Ge$_{3}$Mo$_{8}$Si [P422] by MACE-MPA-0 (machine-learned potential) → formation energy per atom -0.1 eV/atom
C$_{6}$Ti$_{3}$WZr$_{2}$ [P4/mmm] by GAM → formation energy per atom 0.0 eV/atom
CaMgAgLa [F-43m] by DFT (r2SCAN) → formation energy per atom -0.2 eV/atom
Bi2Se5 [C2/m] by DFT (LDA) → mean atomic volume 26 Å³ per atom
AsLa$_{2}$Te [R$\bar{3}$m], (11$\bar{2}$0)-plane biaxial strain: -1% by DFT (LDA) → mean atomic volume 30 Å³ per atom
AuBi$_{3}$In$_{2}$ [Cm] by PET-OMAD-S (machine-learned potential) → mean atomic volume 28 Å³ per atom
LiLa2CuO2Se2 [P-4m2], on the lattice of LiLa2CuO2S2 by DFT (r2SCAN) (remark: doubtful: two programs disagree under PBEsol) → birefringence (n$_{e}$ − n$_{o}$) -0.124
AsI$_{6}$InRb$_{2}$ [R3], under an applied pressure of 1 GPa by MACE-MPA-0+D3(BJ) (machine-learned potential) → mean atomic volume 40 Å³ per atom
AlGaMgSSeTe$_{2}$ [P1] by evGW@r2SCAN → theoretical band gap 3.5 eV
hexagonal BaBr2 [P-62m], -3% uniaxial strain along [1-100] by DFT (LDA) → mean atomic volume 31 Å³ per atom [experimental value: unstrained BaBr2 (Pnma): volume = 33.90 Å³/atom (diffraction)]
Si$_{2}$Sn$_{3}$ [Imm2], +1% [010] uniaxial strain, lateral dimensions fixed by DFT (r2SCAN) → DOS within ~0.2 eV of E$_{F}$ 0.037 states/eV per atom, strain energy 1.005 meV atom⁻¹, tension-positive uniaxial stress 1.115 GPa
CGe$_{2}$N$_{4}$ [Aea2] by hybrid DFT (HSE06) → theoretical band gap 5.1 eV
AlGaPd$_{2}$ [Cmcm] by DFT (r2SCAN) → room-temperature resistivity 13 uOhm cm
Pd$_{2}$SnY [Fm$\bar{3}$m], under an applied pressure of 10 GPa by PBEsol+SOC → DOS within ~0.2 eV of E$_{F}$ 0.501 states/eV per atom, Fermi velocity averaged over the Fermi surface 4.951 10⁵ m/s
Ga$_{2}$S$_{4}$Se [C2/m] by MACE-MPA-0+D3(BJ) (machine-learned potential) → mean atomic volume 22 Å³ per atom
Ru4NiPd3Si4 [I-42m] by DFT (r2SCAN) → total magnetic moment per atom 0.3 μ_B/atom